Calculated properties

| Crystal | Space group | measured | Method | Result |
|---|---|---|---|---|
| 1T-GeI2 | - | band gap 2.59 eV (optical measurement) | HSE06 | computed band gap 2.6 eV |
| Ta2NbB4 | Immm | - | Meep, on r2SCAN | wire-grid extinction ratio at 365 nm 31.7 dB; wire-grid transmittance at 365 nm 65 % |
| Na2NpSe3 | C2/m | - | HSE06 | computed band gap 2.3 eV |
| chalcopyrite MgSiP2 | - | - | r2SCAN+rVV10 | change of the mean refractive index with pressure -0.21 10⁻³ per GPa; largest stress-optic coefficient 30.14 per TPa; largest acousto-optic figure of merit for longitudinal sound 2.65 10⁻¹⁵ s³/kg; largest Brillouin figure n⁷p²/ρv 116 10⁻⁹ m² s/kg |
| YMgSn | I4/mmm | - | Meep, on r2SCAN | wire-grid extinction ratio at 365 nm 31.2 dB; wire-grid transmittance at 365 nm 65 % |
| CuIn2AsSe2 | I-4m2 | - | r2SCAN+rVV10 | bulk modulus 63 GPa |
| Ba2Cd2As3(001) surface | C2/m | - | r2SCAN+rVV10 | surface energy 0.8 J/m² |
| SrCo2As2 | I4/mmm | - | r²SCAN | energy of formation -0.6 eV per atom |